## InGaAlSb3 (P3m1)
MACE-MPA-0 (machine-learned potential) results
remark: without LO-TO splitting
highest zone-center phonon frequency: 287 cm-1

## zeta-Fe2N-type W2C
r2SCAN meta-GGA results
remark: without LO-TO splitting
highest zone-center phonon frequency: 736 cm-1

## 2H-WSSe (P6_3mc), biaxially strained by -1% in the (0001) plane
GFN1-xTB (tight binding) results
remark: doubtful: it relaxed to a cell whose proportions differ from the given one's by over 8%; without LO-TO splitting
highest zone-center phonon frequency: 424 cm-1
experiment: WSSe (Janus 2H-type monolayer, P3m1): highest zone-centre phonon = 420 cm⁻¹ (monolayer, 298 K, Raman)

## B2 YRh (Pm-3m), at 4 GPa
SevenNet-l3i5 (machine-learned potential) results
remark: without LO-TO splitting
highest zone-center phonon frequency: 137 cm-1

## CoCuAl2 (P4/mmm), at 4 GPa
DFT (PBE) results
remark: without LO-TO splitting
highest zone-center phonon frequency: 374 cm-1

## Pd2InSb (P4/mmm)
PET-OMat-S (machine-learned potential) results
remark: without LO-TO splitting
highest zone-center phonon frequency: 136 cm-1

## GaAlN2 (R3m)
r2SCAN meta-GGA results
remark: without LO-TO splitting
highest zone-center phonon frequency: 728 cm-1

## YAl2N3 (Cmcm)
DFT (PBE) results
remark: without LO-TO splitting
highest zone-center phonon frequency: 761 cm-1

## Ru, biaxially strained by +1.5% in the (0001) plane
GFN1-xTB (tight binding) results
remark: without LO-TO splitting
highest zone-center phonon frequency: 199 cm-1

## La2YAlO6 (P4/mmm)
MACE-MPA-0 (machine-learned potential) results
remark: without LO-TO splitting
highest zone-center phonon frequency: 795 cm-1

## CuAl4 (Ccce)
MACE-MPA-0 (machine-learned potential) results
remark: without LO-TO splitting
highest zone-center phonon frequency: 314 cm-1

## Zr6TiTe2 (P-62m)
SevenNet-0 (machine-learned potential) results
remark: without LO-TO splitting
highest zone-center phonon frequency: 164 cm-1

## Sn2S2SeTe (P3m1)
rVV10 results
remark: without LO-TO splitting
highest zone-center phonon frequency: 283 cm-1

## Cd3HgSe2Te2 (Pmm2)
PBE+D3 results
remark: without LO-TO splitting
highest zone-center phonon frequency: 185 cm-1

## ZrSSe (P3m1), fixed SnSSe cell
PBE+D3(BJ) results
remark: without LO-TO splitting
highest zone-center phonon frequency: 296 cm-1

## 1T-TaSe2 (P-3m1)
PBE+D3(BJ) results
remark: without LO-TO splitting
highest zone-center phonon frequency: 269 cm-1